DFT results

cubic Na6PO5Br (space group F-43m); HSE06; calculated band gap E_g: 3.94 eV
AgAuCdSiS4 (space group I-4); BLYP; ΔH_f: -0.41 eV/atom
C17H22B10 (space group P-1), at 1 GPa; r²SCAN+D3(BJ); average volume per atom: 8.4 Å³ per atom; vs experiment: C17H22B10 (P-1) at ambient pressure: volume = 9.63 Å³/atom (293 K, diffraction)
monoclinic Au3Cu3Ni2 (space group P2/m); PBEsol; calculated band gap E_g: 0.00 eV